With DFT (LDA), we obtain for tetragonal niobium digermanide (I4/mmm, No. 139) a ΔEf of -0.4 eV per atom. In the lab, NbGe2 (P6222) shows a formation enthalpy of -20.8 kcal/mol (298 K).

With DFT-r2SCAN, we obtain for trigonal SrCd2P2 (P-3m1, No. 164) a computed energy gap of 1.2 eV. In experiments on it, the band gap is 1.29 eV (a direct gap, at 298 K, by photoluminescence, on a powder).

With DFT-r2SCAN, we obtain for orthorhombic Nb8AsP7 (Cmm2, No. 35) (at 6 GPa) a unit-cell parameter a of 6.646 Å, a unit-cell edge length b of 6.668 Å, a lattice parameter c of 11.33 Å, a crystal density of 6.846 g/cm^3, a mean NN distance of 2.518 Å and a shortest P–neighbor distance in the first coordination shell of 2.510 Å.

With LDA+SOC, we obtain for YRhC2 (Amm2) (-1% uniaxial strain along [010]) a DOS within ~0.2 eV of EF of 0.203 states/eV per atom.

With DFT-r2SCAN, we obtain for monoclinic NbV2Ga3 (C2/m, No. 12) an average distance from the Ga site to its 12 nearest neighbors of 2.748 Å.

With DD-RSH-CAM, we obtain for rhombohedral ScIn3AlN5 (R3m, No. 160) (+3% uniaxial strain along [1-100]) a computed energy gap of 1.5 eV.

Calculations on hexagonal SrRhP (P-6m2, No. 187) with DFT-PBEsol yield a bulk elastic modulus of 93 GPa.

Calculations on CdPd2Cu (Fm-3m) with DFT-r2SCAN yield a DOS within ~0.2 eV of EF of 0.219 states/eV per atom and a ⟨vF⟩ of 8.714 10⁵ m/s.

Calculations on Cd2Zn2S3Se (Amm2) with PET-MAD-S 1.6 (machine-learned potential) yield a lowest optical-branch frequency at the BZ center (negative for an imaginary mode) of 40.24 cm-1, a directionally averaged lattice thermal conductivity κL at 300 K of 7.955 W/mK and an average κL at 300 K (isotopically pure) of 8.238 W/mK.

Calculations on tetragonal Ca4AuCu (I422, No. 97) (-2% biaxial strain in the (001) plane) with DFT-PBEsol yield a lowest optical-branch frequency at the BZ center (negative for an imaginary mode) of -34.34 cm-1.

Calculations on monoclinic K2InBr5 (C2, No. 5) with DFT-HSE06 yield a ΔEf of -1.5 eV per atom.

Calculations on TiMo3B4 (Pmm2) (on the lattice of TiNb3B4) with DFT-HSE06 yield a computed energy gap of 0.0 eV.

Calculations on monoclinic SnPbGe3Si3 (Pm, No. 6) with DFT-PBEsol yield a DOS within ~0.4 eV of EF of 0.111 states/eV per atom.

With AM05, we obtain for monoclinic YWN3 (Pm, No. 6) a CBM effective mass of 0.26 m_e.

Calculations on orthorhombic CoRh2Zn (Cmmm, No. 65) (on the lattice of IrRh2Zn) with DFT (LDA) yield a DOS within ~0.2 eV of EF of 1.481 states/eV per atom, a ⟨vF⟩ of 2.629 10⁵ m/s, a DOS spin polarization near EF of -23.99 % and a largest atomic spin magnetic moment of 1.271 μ_B.

Calculations on InAlP2 (Pmm2) with PET-OMAD-S (machine-learned potential) yield an average volume per atom of 23 Å^3/atom.

With DFT-r2SCAN, we obtain for PbFCl-type BaFBr a lowest optical-branch frequency at the BZ center (negative for an imaginary mode) of 75.83 cm-1, a directionally averaged lattice thermal conductivity κL at 300 K of 2.456 W/mK, an in-plane (⊥ c) lattice thermal conductivity at 300 K of 2.755 W/mK, a lattice contribution to the c-axis thermal conductivity at 300 K of 1.857 W/mK and an average κL at 300 K (isotopically pure) of 2.473 W/mK.

Calculations on La2AgIn3 (P3m1) with DFT-HSE06 yield a computed energy gap of 0.0 eV.

With HSE06+D3, we obtain for PNO2F6 (Cmmm) a computed energy gap of 5.3 eV.

With PET-OMat-S (machine-learned potential), we obtain for tetragonal CsRbH2Cl4 (I422, No. 97) a lowest optical-branch frequency at the BZ center (negative for an imaginary mode) of 38.37 cm-1.

Calculations on tetragonal Ag2InAlSe4 (I-4, No. 82) with vdW-DF yield a computed energy gap of 0.8 eV.

With DFT-PBEsol, we obtain for monoclinic Ir2Hg5 (C2/m, No. 12) a DOS within ~0.2 eV of EF of 0.623 states/eV per atom, a modulus of rigidity (Hill average) of 24.06 GPa, a polycrystalline Young's modulus (Hill) of 66.76 GPa, an isotropic Poisson ratio (VRH) of 0.388, an isotropic aggregate VP of 2.940 km s⁻¹ and a transverse elastic wave velocity in the polycrystal of 1.259 km s⁻¹.

Calculations on Ge5Si2C (Cmm2) with DFT-HSE06 yield an average volume per atom of 19 Å^3/atom.

With OFR2, we obtain for TiNb2WP4 (Pmm2) a DOS within ~0.2 eV of EF of 0.301 states/eV per atom.